DFT-PBE gives Ta4HfNbC6 in Cmmm a computed electronic band gap of 0.0 eV. DFT-PBE gives Ni₃Al₂Be in P3̄m1 a computed electronic band gap of 0.0 eV. DFT-r2SCAN predicts that the (0 0 1) face of PdHfSi in Pnma (slab thickness = 7.5 Å) has a computed electronic band gap of 0.0 eV. HSE06@PBE gives a nanosheet of SnGeSeTe in Pmc2₁ (N = 3 layers) a computed electronic band gap of 1.1 eV. Experimentally, GaAlO3 (alloy, R-3c) has a band gap of 6.45 eV (film, XPS energy-loss onset). DFT-PBE gives the (100) surface of monoclinic GaAlO3 in C2/m (11.5 Å film) a computed electronic band gap of 3.3 eV. rSCAN predicts that Te₂S in C2 has a computed electronic band gap of 0.7 eV. In the lab, TiO2 (phase not stated) shows a band gap of 3.0 eV (bulk). HSEsol gives titanium dioxide in P4₂/nmc a computed electronic band gap of 3.9 eV. Measurements on NaNbO3 (orthorhombic perovskite, Pbcm) find a band gap of 3.45 eV. rSCAN predicts that N-phase sodium niobate has a computed electronic band gap of 3.2 eV. DFT-r2SCAN gives the (1 0 0) face of In₂PBr in Pmn2₁ (slab thickness = 8.3 Å) a computed electronic band gap of 0.7 eV. DFT-r2SCAN predicts that Ir3Rh in C2/m has a computed electronic band gap of 0.0 eV. HSE06@PBE predicts that a nanosheet of FeOCl-type zirconium nitride bromide (1 ML) has a computed electronic band gap of 3.1 eV. PBE+D3(BJ) predicts that BiInCs₂Br₅Cl in I4mm has a computed electronic band gap of 0.9 eV. DFT-PBE gives Ti₂EuSrO₆ in Fm3̄m a computed electronic band gap of 0.0 eV. DFT-PBE predicts that the (0 1 0) face of SnNiLa₂O₆ in P2₁/c (slab thickness = 5.8 Å) has a computed electronic band gap of 0.6 eV. DFT-PBE predicts that Ge₅Si₃ in P3m1 has a computed electronic band gap of 0.4 eV. When AlH3 (R-3c) is measured, the optical gap is 3.72 eV (powder, UV-vis diffuse reflectance absorption edge). DFT-PBE predicts that alane in R3̄c has a computed electronic band gap of 2.6 eV.